CBr₂OS (space group #14) by rMS-RPBEl -> directionally averaged hole effective mass (harmonic mean) 3.026 m₀
CdBaGeS₄ (space group #11) by mBJ -> theoretical minimum direct band gap 3.058 eV [measured: CdBaGeS4 (orthorhombic, Fdd2): band gap = 2.58 eV]
MoBi₂O₆ (space group #41) by PET-OMat-S (machine-learned potential) -> V/N 14.6 A^3/atom [measured: MoBi2O6 (Pca21): volume = 13.64 Å³/atom (diffraction)]
CSe2 (space group Pa-3) by DFT (LDA) -> effective mass of electrons 1.82 m₀